Hg2Zn2O2(SeO4)2·H2O (Pbcm): theory against experiment

Volume. Calculations give 12.51 Å³/atom with DFT (r2SCAN). Measurements give 12.47 Å³/atom (diffraction).